Simulation summary

Crystal	Symmetry	Case	Functional	Remark	Volume [Å³ per atom]	experiment
InGa$_3$Al$_4$P$_8$	R3m	-	MACE-MPA-0+D3(BJ) (machine-learned potential)	-	21	-
SrYAgSe$_3$	Cmcm	+1.5% biaxial strain in the (100) plane	PBEsol	-	25	-
CuFeBr$_2$I$_2$	P1	+2% biaxial strain in the (001) plane	r²SCAN+rVV10	-	32	-
UAu$_2$B$_2$C	I4/mmm	-	r2SCAN	-	14	-
ZrNbHg6	Amm2	-	PET-MAD-S 1.6 (machine-learned potential)	-	21	-
Al$_2$GeSe	I$\bar{4}$2d	-1.6% biaxial strain in the (001) plane	HSE06	-	23	-
SrV$_{10}$O$_{15}$	Cmce	-	r2SCAN	doubtful	10	volume = 10.29 Å³/atom (diffraction)
CaPd$_4$O$_8$	R$\bar{3}$m	+3% biaxial strain in the (0001) plane	LDA	-	14	-